Simulation summary

Task: estimate the r²SCAN result for Co3Ir (space group Pm-3m) (remark: doubtful).
Answer: G_Hill 106.6 GPa, Hill-averaged Young's modulus 276.6 GPa, mixing energy relative to Ir and Co in the Fm-3m structure 15.45 meV per atom, Voigt-Reuss-Hill Poisson ratio ν_VRH 0.297, speed of sound (longitudinal, polycrystalline) 5.392 km s⁻¹ and polycrystalline transverse sound velocity 2.898 km s⁻¹

Q: What does HSE03 give for a neutral Ge-on-Si antisite (site 3 of 5) in GeSi2 (space group Cm) (36 atoms per supercell)?
A: The calculated largest energy gap near the Fermi level is 0.967 eV and the calculated energy gap between occupied and unoccupied states is 0.967 eV.

Q: What does PBE+D3(BJ) give for a sheet of HfVS4 (space group P2/m) (1 layer)?
A: The average nearest-neighbour interatomic distance is 2.424 Å, the height difference Δz between the highest and lowest atoms is 2.985 Å, the unit-cell parameter a is 3.424 Å and the lattice parameter b is 5.945 Å.

Q: What does r²SCAN give for Mg5ZnCdSe7 (space group Imm2) (remark: doubtful)?
A: The hole effective mass m_h* harmonically averaged over directions is 0.531 m₀.

Q: What does PBE+D3(BJ) give for Te-site Sb in WHfSe2Te2 (space group P-6m2) (1 of 8 replaced)?
A: The substitution energy is 0.42 eV.

Task: estimate the MACE-MPA-0 (machine-learned potential) result for NiCoPd (space group P3m1).
Answer: cell volume per atom 12.7 A^3/atom

Q: What does HSE06@PBE give for a (11-20) film of In2GaAs3 (about 11 Å thick ({110} on the underlying cubic axes), with N for the outermost As)?
A: The calculated band gap is 0.35 eV.

Task: estimate the r²SCAN result for the (110) surface of InP (indium(III) phosphide) (8.4 Å thick film).
Answer: electron affinity (EA) 3.94 eV
Experiment gives the (110) surface of InP (F-43m) an electron affinity of 4.4 eV ((110) face, derived from the photoelectric threshold).

Q: What does MACE-MPA-0 (machine-learned potential) give for the (001) surface of RuRhO4 (space group P21/c) (7.7 Å film)?
A: The specific surface energy is 1.26 J/m².

Task: estimate the PBE result for Ga2PAs (100) (space group C2/m) (6.6 Å thick film).
Answer: electron affinity (EA) 3.87 eV

Task: estimate the LDA+U result for the (11-20) surface of NiP2O6 (nickel metaphosphate) (space group P-31m) (9.0 Å thick film) (remark: not the ground state).
Answer: magnetic moment 0.22 μ_B/atom

Q: What does rev-vdW-DF2 give for a sheet of HfSeTe (space group P3m1) (2 layers) (remark: doubtful)?
A: The WF is 5.04 eV.